r²SCAN predicts that NiAs-type PtPb has a density of 14.97 g/cm³, an energy above competing phases of -59 meV/atom, a cohesive energy of 4.56 eV/atom and a states at Fermi level of 0.47 per eV per atom.

RPBE gives a (001)-oriented surface of Ca2La4CoGe5 (P21/m) an adsorption energy of whole N2 in RPBE of -2.23 eV.

r²SCAN predicts that NdRhO3 (Cmcm) has a density of 8.23 g/cm³ and an energy above competing phases of 45 meV/atom.

band alignment in G0W0 (on r2SCAN's bands) predicts that a (010)-oriented surface of InCrNbO7 (P-1) (remark: about 1.0 eV more on a face of like energy) has an ionisation energy by G0W0 of 9.02 eV and an electron affinity by G0W0 at the most stable face of 4.18 eV.

r2SCAN+rVV10 gives PbZn2O4 (P4122) a shear modulus of 53 GPa and a Young's modulus of 142 GPa.

r²SCAN gives InReN2 (I-42d) a formation energy of 0.19 eV per atom.

B3LYP predicts that Bi5AlTiSi5O21 (P1) has a computed band gap of 4.40 eV.

HSE06 predicts that PbTiSnO6 (P21/c) has a computed least direct gap of 2.97 eV.

r²SCAN gives a (013)-oriented surface of CoIr2 (Immm) a work function of 5.35 eV.

HSEsol predicts that HfNTe (C2/c) has a computed band gap of 0.63 eV.

HSE06 predicts that Zr2N2Se (I4/mmm) has a computed least direct gap of 1.96 eV, a computed band gap with spin-orbit coupling of 1.31 eV, a density of 6.00 g/cm³ and an energy above competing phases of 194 meV/atom.

r²SCAN gives ordered MgSe0.5S0.5 (I-42d) a density of 2.73 g/cm³, an energy above competing phases of 21 meV/atom and a cohesive energy of 3.78 eV/atom.

PBEsol predicts that NiPt3Si4 (P21/m) has a formation energy of -0.70 eV per atom.

r²SCAN predicts that the (10-10) surface of Ta2Co3Al (P63/mmc) has a surface energy of 2.79 J/m².

r²SCAN gives TaGa (Cmcm) a density of 12.87 g/cm³, an energy above competing phases of 52 meV/atom, a cohesive energy of 5.67 eV/atom and a states at Fermi level of 0.21 per eV per atom.

r²SCAN predicts that Ba2ScPaO6 (Fm-3m) has a density of 6.85 g/cm³, an energy above competing phases of 5 meV/atom and a cohesive energy of 6.78 eV/atom.

r2SCAN+rVV10, for its lowest face gives ordered Na0.8Li0.2F (I4/m) a surface energy of 0.43 J/m² and an ionisation energy of the face of 7.25 eV.

r²SCAN gives Cu2SiSe3 (Cc) a volume of 20.7 Å³ per atom.

r²SCAN predicts that ordered Sn0.5Si0.5Se2 (I-4) has a volume of 29.6 Å³ per atom.

HSE06 predicts that MgGa2SnN4 (I-4) has a computed band gap of 2.39 eV.

a learned potential, on slabs that it relaxed and DFT didn't gives Nd2MgNi2 (P4/mbm) (face: (0 0 1)) a mean surface energy of the equilibrium shape, from slabs that a learned potential relaxed and DFT didn't of 1.25 J/m², a share of the equilibrium shape on its main form of face, from slabs that a learned potential relaxed and DFT didn't of 35 %, a flatness of the equilibrium shape, from slabs that a learned potential relaxed and DFT didn't of 1, an elongation of the equilibrium shape, from slabs that a learned potential relaxed and DFT didn't of 1.02, a sphericity of the equilibrium shape, from slabs that a learned potential relaxed and DFT didn't of 0.97 and a share of the equilibrium shape on {001}, from slabs that a learned potential relaxed and DFT didn't of 4 %.

When VO2 (C2/m) is measured, the bulk modulus is 129.1 GPa (nanostructure, X-ray diffraction in a diamond anvil cell). r²SCAN predicts that vanadium dioxide(B) has a bulk modulus of 171 GPa.

HSE06 gives α-magnesium pyrovanadate (P21/c) a net magnetic moment of 0.00 μB per atom.

r²SCAN predicts that a (015)-oriented surface of CoNi2 (Immm) has a surface energy of 2.47 J/m².

r2SCAN+rVV10 predicts that Rh3PdIn4 (I4/mmm) has a formation energy of -0.53 eV per atom.

B3LYP gives Li7Ge2B3O12 (P-4) a computed band gap of 6.42 eV.

r²SCAN gives Eu2MoO6 (C2/c) a largest atomic moment of 6.00 μB, a magnetisation of 1.16 T and a lead of parallel spins over the best other order of 4 meV per magnetic atom.

r2SCAN+rVV10 gives In3SbSe6 (C2/m) a density of 5.88 g/cm³, an energy above competing phases of 26 meV/atom and a cohesive energy of 3.25 eV/atom.

r2SCAN+rVV10 gives Y5Ag2Sb (I4/mcm) a density of 6.12 g/cm³, an energy above competing phases of 17 meV/atom, a cohesive energy of 4.37 eV/atom and a states at Fermi level of 0.84 per eV per atom.

r²SCAN gives Ni2CuGa (I4/mmm) a density of 9.20 g/cm³, an energy above competing phases of -11 meV/atom, a cohesive energy of 4.27 eV/atom and a states at Fermi level of 0.30 per eV per atom.

r²SCAN gives BaCuAl (P213) a volume of 26.6 Å³ per atom.

r²SCAN predicts that a neutral La vacancy in La4CuAu2As8 (C2) has a change of the net moment by a vacancy of 0.00 μB.